Calculated properties

Ge2PBr, I incorporated on the Br sublattice in a sheet, 1 of 8 replaced by PBE → calculated largest eigenvalue gap in the neighborhood of the Fermi level 1.140 eV, calculated ε(lowest unoccupied) − ε(highest occupied) 1.140 eV
tetragonal strontium copper oxide (SrCu2O2) (#141) by r²SCAN → calculated largest eigenvalue gap in the neighborhood of the Fermi level 2.048 eV, calculated ε(lowest unoccupied) − ε(highest occupied) 2.048 eV; vs experimental value: band gap 3.3 eV
monoclinic magnesium cadmium zinc oxide (MgCd4Zn3O8) (#6), Ga incorporated on the Cd sublattice (site 2 of 4), with 12.5% gallium by mBJ → calculated largest eigenvalue gap in the neighborhood of the Fermi level 1.825 eV, calculated ε(lowest unoccupied) − ε(highest occupied) 0.000 eV
orthorhombic magnesium aluminum oxide (MgAl2O4) (#74), Zn incorporated on the Al sublattice (6-fold site), 1 of 8 replaced by HSE03 → calculated largest eigenvalue gap in the neighborhood of the Fermi level 4.896 eV, calculated ε(lowest unoccupied) − ε(highest occupied) 0.043 eV, net spin magnetisation per cell 0.995 μ_B, largest atomic spin magnetic moment 0.176 μ_B
ZrSiC2 (P63mc) by MS2 → calculated largest eigenvalue gap in the neighborhood of the Fermi level 0.825 eV, calculated ε(lowest unoccupied) − ε(highest occupied) 0.825 eV
orthorhombic In3P2As (#44), neutral P on the In site (next to 1 As and 3 P), 30-atom simulation cell by PBEsol → calculated largest eigenvalue gap in the neighborhood of the Fermi level 0.271 eV, calculated ε(lowest unoccupied) − ε(highest occupied) 0.271 eV
triclinic CaFeP2O7 (#2), neutral interstitial O, 44-atom simulation cell by HSE06 → calculated largest eigenvalue gap in the neighborhood of the Fermi level 1.391 eV, calculated ε(lowest unoccupied) − ε(highest occupied) 1.391 eV, net spin magnetisation per cell 18 μ_B, largest atomic spin magnetic moment 4.073 μ_B
ZnGa2S2Se2 (Cmm2), neutral Se vacancy, 28-atom cell by LDA → calculated largest eigenvalue gap in the neighborhood of the Fermi level 1.176 eV, calculated ε(lowest unoccupied) − ε(highest occupied) 1.176 eV
monoclinic barium strontium gallium telluride (BaSrGa4Te8) (#5), neutral vacant Te site (site 2 of 4), 28-atom simulation cell by HSE06@PBE → calculated largest eigenvalue gap in the neighborhood of the Fermi level 0.913 eV, calculated ε(lowest unoccupied) − ε(highest occupied) 0.913 eV
rhombohedral PbSnSTe (#160), neutral vacant Te site, 28-atom simulation cell by r²SCAN → calculated largest eigenvalue gap in the neighborhood of the Fermi level 0.707 eV, calculated ε(lowest unoccupied) − ε(highest occupied) 0.000 eV
monoclinic WO3 (#14) by HSE06@PBE → calculated largest eigenvalue gap in the neighborhood of the Fermi level 3.037 eV, calculated ε(lowest unoccupied) − ε(highest occupied) 3.037 eV; vs experimental value: band gap 2.8 eV (monoclinic)
Ca3PbF8 (Pm-3m), Cl substituting for F, 1 in 16 by HSE06@PBE → calculated largest eigenvalue gap in the neighborhood of the Fermi level 6.293 eV, calculated ε(lowest unoccupied) − ε(highest occupied) 6.293 eV
rhombohedral yttrium scandium indium nitride (Y2ScInN4) (#160) by PBE → calculated largest eigenvalue gap in the neighborhood of the Fermi level 0.872 eV, calculated ε(lowest unoccupied) − ε(highest occupied) 0.872 eV
GeC7 (P-43m), Si substituting for Ge, 1 in 8 by HSE06@PBE → calculated largest eigenvalue gap in the neighborhood of the Fermi level 3.507 eV, calculated ε(lowest unoccupied) − ε(highest occupied) 3.507 eV
trigonal MoSSe (#164), Re incorporated on the Mo sublattice, at a (0001) biaxial strain of -3% (ordered structure's axes), site fraction 1/8 by optB88-vdW → calculated largest eigenvalue gap in the neighborhood of the Fermi level 0.501 eV, calculated ε(lowest unoccupied) − ε(highest occupied) 0.000 eV; vs experimental value: MoSSe (P3m1): optical gap 1.78 eV (film, 1 layer, 0 K, photoluminescence of the neutral exciton)
high-temperature tetragonal NbPO5 by LDA → calculated largest eigenvalue gap in the neighborhood of the Fermi level 3.197 eV, calculated ε(lowest unoccupied) − ε(highest occupied) 3.197 eV
trigonal GeSi5C6 (#156), neutral vacant C site (site 4 of 6), 48-atom simulation cell by HSE06@PBE → calculated largest eigenvalue gap in the neighborhood of the Fermi level 0.617 eV, calculated ε(lowest unoccupied) − ε(highest occupied) 0.272 eV
monoclinic Sn2S3Se (#12) by LDA → calculated largest eigenvalue gap in the neighborhood of the Fermi level 0.661 eV, calculated ε(lowest unoccupied) − ε(highest occupied) 0.661 eV
YSc2N3 (Pmmm) by HSE06 → calculated largest eigenvalue gap in the neighborhood of the Fermi level 0.910 eV, calculated ε(lowest unoccupied) − ε(highest occupied) 0.910 eV
monoclinic SnSi7C8 (#6) by PBE → calculated largest eigenvalue gap in the neighborhood of the Fermi level 1.545 eV, calculated ε(lowest unoccupied) − ε(highest occupied) 1.545 eV
monoclinic Sn2HfGeN4 (#8), Sb incorporated on the Sn sublattice (site 1 of 2), with 12.5% antimony by PBEsol (remark: doubtful: the moment doesn't fit the electron count, so bands are partly filled on this k-mesh) → calculated largest eigenvalue gap in the neighborhood of the Fermi level 0.986 eV, calculated ε(lowest unoccupied) − ε(highest occupied) 0.000 eV
trigonal Mo2S2SeTe (#156) by vdW-DF-C09 → calculated largest eigenvalue gap in the neighborhood of the Fermi level 0.306 eV, calculated ε(lowest unoccupied) − ε(highest occupied) 0.306 eV
defect chalcopyrite HgGa2S4 (I-4) by PBE0@PBE → calculated largest eigenvalue gap in the neighborhood of the Fermi level 3.175 eV, calculated ε(lowest unoccupied) − ε(highest occupied) 3.175 eV; vs experimental value: band gap 2.84 eV (defect chalcopyrite, 298 K)
monoclinic Ga2Al3P2As3 (#8) by WC → calculated largest eigenvalue gap in the neighborhood of the Fermi level 1.341 eV, calculated ε(lowest unoccupied) − ε(highest occupied) 1.341 eV
InGaAlN3 (Cm), Si substituting for In (site 1 of 2), 1 in 6 by LDA → calculated largest eigenvalue gap in the neighborhood of the Fermi level 1.426 eV, calculated ε(lowest unoccupied) − ε(highest occupied) 0.000 eV
tetragonal GeSiO4 (#113), neutral interstitial O, 24-atom simulation cell by HSE06@PBE → calculated largest eigenvalue gap in the neighborhood of the Fermi level 5.004 eV, calculated ε(lowest unoccupied) − ε(highest occupied) 5.004 eV
cubic CsK3IBr3 (#221) by LDA → calculated largest eigenvalue gap in the neighborhood of the Fermi level 3.824 eV, calculated ε(lowest unoccupied) − ε(highest occupied) 3.824 eV
monoclinic WMo3S6Se2 (#8) by optB88-vdW → calculated largest eigenvalue gap in the neighborhood of the Fermi level 0.875 eV, calculated ε(lowest unoccupied) − ε(highest occupied) 0.875 eV
rhombohedral scandium indium nitride (ScInN2) (#166), neutral Sc on the In site, 28-atom simulation cell by PBE0 → calculated largest eigenvalue gap in the neighborhood of the Fermi level 3.607 eV, calculated ε(lowest unoccupied) − ε(highest occupied) 3.607 eV
TiSiC2 (P3m1), neutral Si vacancy, 36-atom cell by PBE → calculated largest eigenvalue gap in the neighborhood of the Fermi level 0.525 eV, calculated ε(lowest unoccupied) − ε(highest occupied) 0.000 eV
trigonal indium aluminum nitride (InAl2N3) (#156), neutral vacant N site (site 3 of 6), 48-atom simulation cell by r²SCAN → calculated largest eigenvalue gap in the neighborhood of the Fermi level 1.323 eV, calculated ε(lowest unoccupied) − ε(highest occupied) 0.000 eV
rhombohedral Li2ClI (#166), neutral vacant I site, 28-atom simulation cell by LDA → calculated largest eigenvalue gap in the neighborhood of the Fermi level 2.169 eV, calculated ε(lowest unoccupied) − ε(highest occupied) 0.522 eV